Cu₅AuSn₂ in Amm2 | LDA | N(E) within ~0.2 eV of E_F: 0.257 states/eV per atom
Al₃GaN₄ in Pm-3m, pressurized to 9 GPa | PBEsol | lattice parameter along the a axis: 4.050 angstrom | mass density: 5.165 g/cm3 | mean NN distance: 2.025 angstrom | shortest N–neighbor distance in the first coordination shell: 2.025 angstrom | distance from nitrogen to the furthest atom in its first coordination sphere: 2.025 angstrom | relative volume change: -3.221 %
WN2 in P63/mmc | r2SCAN | mean atomic volume: 9.5 A^3/atom [expt.: WN2 (R-3m): volume 13.18 Å³/atom (diffraction)]
PbSiGe2 in Pmm2, +3% uniaxial strain along [100] | rev-vdW-DF2 | mean atomic volume: 27.6 A^3/atom
Cs₃LuBr₆ in Fm-3m, pressurized to 0.5 GPa | RPBE | CBM effective mass: 0.36 m0
Al2BN3, sheet | PBE+D3 | theoretical minimum direct band gap: 3.741 eV
HfSeTe, 2D form, under an in-plane biaxial strain of +6% | PW91 | lowest optical phonon frequency at Γ (imaginary shown as negative): 63.95 cm-1
Li2TaNbO6 in R-3 | LDA | θ_D from the mean sound velocity: 618.3 K